Simulation summary

1. Ge5Si (#156), +2.25% biaxial strain in the (11-20) plane: GFN1-xTB (tight binding) calculated band gap 0.0 eV
2. alpha-Ga2O3 (R-3c), +2% uniaxial strain along [0001]: GFN1-xTB (tight binding) volume 11 Å³ per atom; vs observed: unstrained Ga2O3 (C2/m): volume 10.44 Å³/atom (273 K, diffraction)
3. Ge4Si (#12): HSE06@PBE calculated band gap 0.8 eV; vs observed: Ge0.8Si0.2 (alloy, Fd-3m): band gap 0.86 eV (single crystal)
4. BaCaTi2O6 (I4mm): DFT (PBE) (remark: doubtful) hole mass (harmonic mean over directions) 1.423 m_e
5. In3NP2 (P3m1): DFT (PBEsol) lattice constant a 3.942 Å, lattice constant c 9.764 Å, density 5.312 g/cm³, mean distance to the nearest neighbour 2.353 Å
6. TlNa2AgO2 (I4mm): MACE-MPA-0+D3(BJ) (machine-learned potential) lowest optical phonon at the zone centre (negative if imaginary) 28.48 cm⁻¹
7. PbSi4C5 (P3m1): r2SCAN+D3(BJ) formation energy 0.2 eV per atom
8. Al4SeS3 (#187): PBE+D3(BJ) formation energy -0.9 eV per atom
9. FeCo2Ni3 (#12): EAM (force field) lowest optical phonon at the zone centre (negative if imaginary) 159.4 cm⁻¹
10. GeSc2Se2Te2 (#44): optB88-vdW calculated band gap 0.4 eV
11. MgSnO2 (#99): DFT (PBE) (remark: doubtful: it includes the strain energy of another functional's geometry) formation energy -1.7 eV per atom
12. LuInTa2O8 (#3), +3% biaxial strain in the (001) plane: PET-OMat-S+D3(BJ) (machine-learned potential) volume 13 Å³ per atom
13. RbNiCl3 (P63/mmc), -1% uniaxial strain along [0001]: DFT (PBEsol) largest spin moment on one atom 1.420 μB; vs observed: unstrained RbNiCl3 (P63/mmc): ordered moment 1.3 μB (for Ni, at a low temperature, by neutron scattering)
14. W2MoVS8 (#25): r2SCAN+rVV10 density of states within about 0.4 eV of the Fermi level 0.229 states/eV per atom
15. GaAlSb2 (#10): DFT (PBEsol) volume 29 Å³ per atom
16. TiMo2ReS8 (#156): PBE+D3(BJ) (remark: doubtful) density of states within about 0.4 eV of the Fermi level 0.305 states/eV per atom, spin polarisation near the Fermi level 11.27 %
17. PbSnSSe (#25): DFT (PBEsol) (remark: without LO-TO splitting) highest zone-center phonon 138 cm⁻¹
18. Zn2TiGeO6 (#146): DFT (PBE) electron effective mass 1.48 electron masses
19. MgSiNi3 (Pm-3m): revTPSS density of states within about 0.2 eV of the Fermi level 0.575 states/eV per atom
20. copper indium oxide (#36), at 2.5 GPa: revTPSS volume 13 Å³ per atom; vs observed: CuInO2 (R-3m) at ambient pressure: volume 13.60 Å³/atom (diffraction)
21. palladium ditelluride, two-dimensional crystal, -2% biaxial strain in its plane: DFT (PBEsol) (remark: doubtful) electron effective mass 1.14 electron masses
22. SnGeBi2Te5 (#8): PET-MAD-S 1.6 (machine-learned potential) lowest optical phonon at the zone centre (negative if imaginary) -95.30 cm⁻¹
23. ScCu2AlO4 (#12), +0.5% biaxial strain in the (001) plane: DFT (PBEsol) longest distance from Al to its first shell of neighbours 1.969 Å, strain normal to the (001) plane -0.424 %
24. Ca2LaTaO6 (#25), at 2 GPa: r2SCAN meta-GGA electron effective mass 0.59 electron masses